DFT results

InBr [Cmcm]
functional: DFT-PBE
V/N: 34.1 Å³/atom
lab value: volume = 32.67 Å³/atom (diffraction)